compound	symmetry	system	functional	remark	result	experimental value
perovskite BaTiO3 with 2 Ga for Ti and 1 O vacancy in 8 formula units	-	lowest arrangement found, stress-free, space group P4mm, pseudocubic axes a ≤ b ≤ c	LDA	not checked against measurements	lattice constant a 3.911 Å; lattice constant b 3.911 Å; lattice constant c 4.011 Å; volume per formula unit 61.36 Å³; mean bond angle at the anions that join octahedra 174.1 degrees	-
zinc blende AlN with Lu on 33.3% of the cation sites	-	stress-free, one quasi-random Al32Lu16N48 cell	LDA	not checked against measurements	lattice constant a 4.569 Å	-
wurtzite Al0.75Sc0.25N with O on 6.25% of the anion sites and compensating vacancies on 2.08% of the cation sites	-	(0001) film at +2% biaxial strain, one quasi-random Al35Sc12N45O3 cell	r2SCAN+rVV10	not checked against measurements	lattice constant a 3.286 Å; lattice constant c 4.898 Å	-
wurtzite Al0.75Sc0.25N:Hf with 6.25% cation-site substitution and 2.08% of cation sites vacant for charge compensation	-	(0001)-oriented film at -3% biaxial strain, single Al32Sc12Hf3N48 special quasirandom structure	PBEsol	not checked against measurements	lattice constant a 3.184 Å; lattice constant c 5.084 Å	-
anatase TiO2 supercell of 16 formula units with 2 Ti replaced by Bi and 1 O vacancy	-	most stable configuration found, cell and ions fully relaxed, P-1 symmetry, ideal anatase axes (a ≤ b)	LDA	not checked against measurements; the anatase cell is partly reconstructed	lattice constant a 3.713 Å; lattice constant b 3.793 Å; lattice constant c 9.916 Å; volume per formula unit 34.88 Å³; largest deviation of a cell angle from 90° 2.5 degrees	-
Sc-doped rocksalt AlN with 58.3% of the cation sites substituted	-	zero stress, one Sc28Al20N48 special quasirandom structure (SQS)	LDA	-	lattice constant a 4.280 Å	-
polar orthorhombic (Pca21) ZrO2 with Gd on 12.5% of the cation sites and compensating vacancies on 3.12% of the O sites	-	(111) film at 0% biaxial strain, one quasi-random Zr28Gd4O62 cell	r2SCAN+rVV10	not checked against measurements; a more distorted form of the stress-free polar phase is lower	lattice constant a 5.290 Å; lattice constant b 5.115 Å; lattice constant c 5.174 Å	-
wurtzite Zn0.67Mg0.33O:Sc with 4.17% cation-site substitution and 2.08% of cation sites vacant for charge compensation	-	zero stress, one Zn29Mg16Sc2O48 special quasirandom structure (SQS)	HSE06	not checked against measurements	lattice constant a 3.282 Å; lattice constant c 5.119 Å	-
cubic (B1) Al0.67Sc0.33N with 2.08% cation-site Be and 2.08% anion-site O substitution	-	zero stress, one Al31Sc16BeN47O special quasirandom structure (SQS)	LDA	not checked against measurements	lattice constant a 4.174 Å	-
charge-compensated Gd/Sc co-doped polar orthorhombic Hf0.5Zr0.5O2 (Pca2_1) with Gd on 3.12% and Sc on 3.12% of cation sites and vacancies on 1.56% of O sites	-	zero stress, one Hf15Zr15GdScO63 special quasirandom structure (SQS)	r2SCAN+rVV10	not checked against measurements	lattice constant a 5.252 Å; lattice constant b 5.047 Å; lattice constant c 5.083 Å	-
wurtzite GaN with Ca on 25% of the cation sites and Ti on 25% of the cation sites	-	stress-free, one quasi-random Ga24Ca12Ti12N48 cell	r2SCAN	not checked against measurements	lattice constant a 3.377 Å; lattice constant c 5.257 Å	-
wurtzite Al0.67Sc0.33N with Mg on 6.25% of the cation sites and compensating vacancies on 2.08% of the N sites	-	zero stress, one Al29Sc16Mg3N47 special quasirandom structure (SQS)	LDA	not checked against measurements	lattice constant a 3.274 Å; lattice constant c 4.893 Å	-
Sc-doped rocksalt AlN with 20.8% of the cation sites substituted	-	zero stress, one Al38Sc10N48 special quasirandom structure (SQS)	r2SCAN+rVV10	-	lattice constant a 4.148 Å	-
AlN:Zn,O (layered hexagonal, planarity enforced, Zn = 2.08% of cations, O = 2.08% of anions)	-	zero stress, one Al47ZnN47O special quasirandom structure (SQS)	LDA	not checked against measurements	lattice constant a 3.278 Å; lattice constant c 4.111 Å	-
Zn/Si co-substituted GaN in the layered hexagonal phase, kept flat, with cation-site fractions of 16.7% and 16.7%, respectively	-	zero stress, one Ga32Zn8Si8N48 special quasirandom structure (SQS)	r2SCAN+rVV10	not checked against measurements	lattice constant a 3.275 Å; lattice constant c 4.637 Å	-
perovskite cell of 8 BaTiO3 units with co-substitution of 1 Ti by Ga and 1 O by F	-	most stable configuration found, fully relaxed, monoclinic Cm, pseudocubic a ≤ b ≤ c	PBEsol	not checked against measurements	lattice constant a 3.955 Å; lattice constant b 3.955 Å; lattice constant c 4.060 Å; volume per formula unit 63.52 Å³; mean bond angle at the anions that join octahedra 174.2 degrees; largest deviation of a cell angle from 90° 0.1 degrees	-
layered hexagonal (held flat) Al0.67Sc0.33N with Ga on 16.7% of the cation sites	-	clamped to the wurtzite phase's (0001) plane at +1% biaxial strain, one quasi-random Al24Sc16Ga8N48 cell	r2SCAN+rVV10	not checked against measurements	lattice constant a 3.302 Å; lattice constant c 4.521 Å	-
tetragonal O4 Pd2 Y1	I41/a	-	r2SCAN	-	lattice constant a 5.746 Å; lattice constant c 10.004 Å	-
wurtzite AlN alloyed with Y at 16.7% of the cation sites	-	(0001)-oriented film at 0% biaxial strain, single Al40Y8N48 special quasirandom structure	r2SCAN	not checked against measurements	lattice constant a 3.228 Å; lattice constant c 5.084 Å	-
Pb-doped Sr2TiO4 (Ruddlesden-Popper phase, 4 Sr replaced per 4 formula units)	-	lowest arrangement found, stress-free, space group P21/m, the ideal Ruddlesden-Popper cell's axes a ≤ b	LDA	not checked against measurements	lattice constant a 3.855 Å; lattice constant b 3.936 Å; lattice constant c 12.400 Å; volume per formula unit 93.72 Å³; mean bond angle at the anions that join octahedra 173.9 degrees; largest deviation of a cell angle from 90° 4.9 degrees	-
wurtzite AlN alloyed with Ga at 50% of the cation sites	-	zero stress, one Al24Ga24N48 special quasirandom structure (SQS)	r2SCAN+rVV10	-	lattice constant a 3.138 Å; lattice constant c 5.082 Å	-
zb-AlN:B with B on 25% of cation sites	-	zero stress, one Al36B12N48 special quasirandom structure (SQS)	LDA	not checked against measurements	lattice constant a 4.160 Å	-
charge-compensated La/Ge co-doped polar orthorhombic ZrO2 (Pca2_1) with La on 12.5% and Ge on 6.25% of cation sites and vacancies on 3.12% of O sites	-	zero stress, one Zr26La4Ge2O62 special quasirandom structure (SQS)	PBEsol	not checked against measurements; the polar phase is strongly distorted; a more distorted form of the stress-free polar phase is lower	lattice constant a 5.300 Å; lattice constant b 5.133 Å; lattice constant c 5.149 Å	-
wurtzite ZnS alloyed with Ca at 16.7% of the cation sites	-	zero stress, one Zn40Ca8S48 special quasirandom structure (SQS)	HSE06	not checked against measurements	lattice constant a 3.954 Å; lattice constant c 6.347 Å	-
wurtzite Al0.67Sc0.33N alloyed with B at 16.7% of the cation sites	-	(0001)-oriented film at -3% biaxial strain, single Al24Sc16B8N48 special quasirandom structure	r2SCAN+rVV10	not checked against measurements	lattice constant a 3.122 Å; lattice constant c 5.002 Å	-
Sc-substituted polar orthorhombic Hf0.5Zr0.5O2 with Sc on 6.25% of cation sites and 1.56% of the O sites vacant to compensate it	-	zero stress, one Hf15Zr15Sc2O63 special quasirandom structure (SQS)	HSE06	not checked against measurements	lattice constant a 5.247 Å; lattice constant b 5.046 Å; lattice constant c 5.082 Å	-
rutile TiO2 with 2 Al for Ti and 1 O vacancy in 16 formula units	-	lowest arrangement found, (110) film clamped to the lattice of SnO2, space group P1, the ideal rutile cell's axes a ≤ b	LDA	not checked against measurements; the rutile cell can't hold a distortion that may lower it; for one orientation of the dopants	lattice constant a 4.498 Å; lattice constant b 4.543 Å; lattice constant c 3.192 Å; volume per formula unit 32.53 Å³; largest deviation of a cell angle from 90° 4.1 degrees	-
wurtzite GaN alloyed with La at 8.33% of the cation sites	-	(0001)-oriented film at -2% biaxial strain, single Ga44La4N48 special quasirandom structure	r2SCAN	not checked against measurements	lattice constant a 3.191 Å; lattice constant c 5.326 Å	-
B2 HfRu	-	-	PBEsol	-	lattice constant a 3.209 Å	a = 3.225 Å (diffraction)
O-deficient orthorhombic Pca2_1 ZrO2 with uncompensated vacancies on 3.12% of the O sites	-	no external stress, supercell composition Zr32O62	HSE06	not checked against measurements	lattice constant a 5.264 Å; lattice constant b 5.059 Å; lattice constant c 5.067 Å	-
La-doped layered hexagonal Al0.75Sc0.25N (8.33% of cation sites, layers held flat)	-	lattice-matched in plane to wurtzite (0001), biaxially strained by +3%, one SQS supercell (Al32Sc12La4N48)	PBEsol	not checked against measurements	lattice constant a 3.396 Å; lattice constant c 4.493 Å	-
zinc blende Al0.67Sc0.33N with compensating vacancies on 4.17% of the cation sites and compensating vacancies on 4.17% of the N sites	-	stress-free, one quasi-random Al30Sc16N46 cell	LDA	-	lattice constant a 4.491 Å	-